First-principles data

ScHf3Nb2 (P-62m) | MS2 | near-Fermi-level density of states (DOS, window half-width ≈ 0.2 eV): 1.214 states/eV per atom
tetragonal AlNi7 (I4/mmm, #139), -0.75% biaxial strain in the (100) plane | MS-B86bl | near-Fermi-level density of states (DOS, window half-width ≈ 0.2 eV): 0.955 states/eV per atom | spin polarization around the Fermi energy: -56.50 % | largest local magnetic moment (spin contribution): 0.665 Bohr magnetons
CaCdGe (P4/nmm) | LDA | near-Fermi-level density of states (DOS, window half-width ≈ 0.2 eV): 0.233 states/eV per atom
hexagonal Zn3Ni2Sr (P6/mmm, #191) | LDA | near-Fermi-level density of states (DOS, window half-width ≈ 0.2 eV): 0.529 states/eV per atom
tetragonal ZnRu2W (P4/mmm, #123) | GGA-PBEsol | near-Fermi-level density of states (DOS, window half-width ≈ 0.2 eV): 0.524 states/eV per atom | ⟨v_F⟩: 3.864 10⁵ m/s | Hill shear modulus: 93.87 GPa | VRH Young's modulus: 251.0 GPa | c11: 335.2 GPa | c12: 255.3 GPa
hcp Rh, at 4 GPa | r²SCAN | near-Fermi-level density of states (DOS, window half-width ≈ 0.2 eV): 1.600 states/eV per atom | direction-averaged ω_p: 8.572 eV | ab-plane unscreened plasma frequency: 8.038 eV | ω_p ∥ c: 9.552 eV | bulk resistivity × MFP, directional mean: 3.657 10⁻¹⁶ Ω m² | resistivity–mean free path product in the basal plane: 4.490 10⁻¹⁶ Ω m²; vs expt.: Rh (Fm-3m): product of resistivity and mean free path = 4.5 10⁻¹⁶ Ω m² (film, by Fuchs' model, Fuchs-Sondheimer fit of resistivity against thickness); Rh (Fm-3m) at ambient pressure: plasma energy = 5.19 eV (from infrared Drude fit, optical)
orthorhombic AlRu7 (Fmm2, #42) | r²SCAN | near-Fermi-level density of states (DOS, window half-width ≈ 0.2 eV): 0.908 states/eV per atom
Al2PAs (R-3m), +1.6% biaxial strain in the (0001) plane | r2SCAN-L | near-Fermi-level density of states (DOS, window half-width ≈ 0.2 eV): 0.335 states/eV per atom | total energy per atom referenced to zero strain: 4.425 meV atom⁻¹ | average of the two in-plane principal stresses (tension taken as positive): 2.655 GPa
rhombohedral Ir2Nb3Ta3 (R32, #155) | GGA-PBEsol | near-Fermi-level density of states (DOS, window half-width ≈ 0.2 eV): 0.567 states/eV per atom | Hill shear modulus: 120.3 GPa | VRH Young's modulus: 311.1 GPa | c11: 402.0 GPa | c12: 160.2 GPa | c13: 189.2 GPa
hexagonal In2Ni4YLa (P-6m2, #187) | r2SCAN+rVV10+SOC | near-Fermi-level density of states (DOS, window half-width ≈ 0.2 eV): 0.573 states/eV per atom
tetragonal CdPd5Se (P4/mmm, #123) | rSCAN | near-Fermi-level density of states (DOS, window half-width ≈ 0.2 eV): 0.301 states/eV per atom
cubic Rh4NbSc (F-43m, #216) | WC | near-Fermi-level density of states (DOS, window half-width ≈ 0.2 eV): 1.262 states/eV per atom
Ir5Tl (Cmmm), on the lattice of Pt5Tl | r²SCAN | near-Fermi-level density of states (DOS, window half-width ≈ 0.2 eV): 1.134 states/eV per atom
orthorhombic MoNbV6 (Amm2, #38) | HSE | near-Fermi-level density of states (DOS, window half-width ≈ 0.2 eV): 1.087 states/eV per atom
tetragonal Sc3PTe2 (I4/mmm, #139) | GGA-PBEsol | near-Fermi-level density of states (DOS, window half-width ≈ 0.2 eV): 0.433 states/eV per atom | Hill shear modulus: 41.97 GPa | VRH Young's modulus: 105.2 GPa | c11: 135.6 GPa | c12: 63.35 GPa | c13: 39.72 GPa
tetragonal Ni2B (I4/mcm, #140), at 1.5 GPa | MS-PBEl | near-Fermi-level density of states (DOS, window half-width ≈ 0.2 eV): 0.588 states/eV per atom
rhombohedral TiTe2 (R3m, #160) | MS0 | near-Fermi-level density of states (DOS, window half-width ≈ 0.2 eV): 0.400 states/eV per atom | ⟨v_F⟩: 2.343 10⁵ m/s
tetragonal Zn2PdAg (P4/mmm, #123) | LDA (VWN)+SOC | near-Fermi-level density of states (DOS, window half-width ≈ 0.2 eV): 0.333 states/eV per atom
Pt2B (P63/mmc), +1.12% shear strain between [0001] and [11-20] | LDA | near-Fermi-level density of states (DOS, window half-width ≈ 0.2 eV): 0.577 states/eV per atom | total energy per atom referenced to zero strain: -0.016 meV atom⁻¹ | shear stress: -0.013 GPa
orthorhombic GaZn2AuBa (Imm2, #44), at 2 GPa | r²SCAN | near-Fermi-level density of states (DOS, window half-width ≈ 0.2 eV): 0.451 states/eV per atom
tetragonal Ir2NbHfCa (I-4m2, #119), on the lattice of CaTiNbIr2 | GGA-PBEsol | near-Fermi-level density of states (DOS, window half-width ≈ 0.2 eV): 0.525 states/eV per atom | direction-averaged ω_p: 3.467 eV | ab-plane unscreened plasma frequency: 3.436 eV | ω_p ∥ c: 3.529 eV | bulk resistivity × MFP, directional mean: 17.41 10⁻¹⁶ Ω m² | resistivity–mean free path product in the basal plane: 18.19 10⁻¹⁶ Ω m²
orthorhombic IrCrSe (Cmcm, #63) | rVV10 | near-Fermi-level density of states (DOS, window half-width ≈ 0.2 eV): 0.483 states/eV per atom | Hill shear modulus: 47.64 GPa | VRH Young's modulus: 115.0 GPa | Poisson's ratio from the Hill-averaged bulk and shear moduli: 0.207
hexagonal SnV4B2Se (P-6m2, #187) | HSE | near-Fermi-level density of states (DOS, window half-width ≈ 0.2 eV): 0.411 states/eV per atom
tetragonal Mo2V3 (I4/mmm, #139) | GGA-PBEsol | near-Fermi-level density of states (DOS, window half-width ≈ 0.2 eV): 0.964 states/eV per atom | Hill shear modulus: 55.41 GPa | VRH Young's modulus: 153.9 GPa | c11: 379.2 GPa | c12: 148.4 GPa | c13: 160.2 GPa
TiVB4 (Immm) | HISS | near-Fermi-level density of states (DOS, window half-width ≈ 0.2 eV): 0.219 states/eV per atom
orthorhombic RuTi2Si2 (Immm, #71) | r2SCAN+SOC | near-Fermi-level density of states (DOS, window half-width ≈ 0.2 eV): 0.619 states/eV per atom
trigonal MoTi3Ge2 (P-3m1, #164) | HISS | near-Fermi-level density of states (DOS, window half-width ≈ 0.2 eV): 0.497 states/eV per atom
rhombohedral In4SSe3Te2 (R3m, #160) | MS-PBEl | near-Fermi-level density of states (DOS, window half-width ≈ 0.2 eV): 0.196 states/eV per atom
tetragonal Co2PtSc (P4/mmm, #123), at 10 GPa | HSE | near-Fermi-level density of states (DOS, window half-width ≈ 0.2 eV): 0.238 states/eV per atom | spin polarization around the Fermi energy: -47.35 % | largest local magnetic moment (spin contribution): 1.776 Bohr magnetons
PtIn2 (Fm-3m), -1.2% biaxial strain in the (111) plane | HSE | near-Fermi-level density of states (DOS, window half-width ≈ 0.2 eV): 0.325 states/eV per atom | ⟨v_F⟩: 13.34 10⁵ m/s | total energy per atom referenced to zero strain: 3.611 meV atom⁻¹ | average of the two in-plane principal stresses (tension taken as positive): -2.244 GPa
trigonal Al3AgIrMo3 (P3m1, #156) | LDA (remark: doubtful: the average over energy may be far from the value at the Fermi level itself, and can even change the other way) | near-Fermi-level density of states (DOS, window half-width ≈ 0.2 eV): 0.548 states/eV per atom
ε-Fe2N-type W2C | GGA-PBEsol | near-Fermi-level density of states (DOS, window half-width ≈ 0.2 eV): 0.566 states/eV per atom